Simulation summary

| Crystal | Space group | Case | observed | Functional | Remark | Result |
|---|---|---|---|---|---|---|
| orthorhombic HfZr₃O₈ | Pmmm | - | - | DFT-PBE | doubtful | effective mass of electrons 0.81 m_e |
| rhombohedral InAlPSb | R3m | - | - | PBE+D3(BJ) | doubtful: the gap is so narrow that the bands may be crossed or inverted | calculated band-gap energy 0.07 eV |
| orthorhombic Cs₃KRb₂Cl₃Br₃ | Cmm2 | - | - | DFT-PBE | - | calculated band-gap energy 4.23 eV |
| thortveitite-type Mg₂As₂O₇ | - | -1% uniaxial strain along [100] | - | DFT-PBE | - | directionally averaged hole effective mass (harmonic mean) 1.399 m_e; ΔE vs. the undeformed cell 0.428 meV atom⁻¹; uniaxial tensile stress (negative in compression) -0.923 GPa |
| wurtzite InSb | - | - | InSb (ZnS type, F-43m): band gap = 0.17 eV (298 K) | B3LYP | - | calculated band-gap energy 0.41 eV |
| monoclinic In₂Ga₂NAs₃ | Pm | +0.5% biaxial strain in the (100) plane | - | PET-MAD-S 1.6 (machine-learned potential) | - | volume 22.2 Å³ per atom |
| tetragonal BaPbTi₂O₆ | P4/mmm | -0.75% biaxial strain in the (001) plane | - | DFT-PBE | doubtful: it includes the strain energy of another functional's geometry | ΔE vs. the undeformed cell 6.974 meV atom⁻¹ |
| h-BN | P6₃/mmc | +3% uniaxial strain along [1-100], other dimensions held | BN (hexagonal (layered), P63/mmc): smallest direct gap = 6.42 eV (film, 300 K, photocurrent excitation spectroscopy) | DFT (LDA) | - | calculated E_g (direct) 3.213 eV |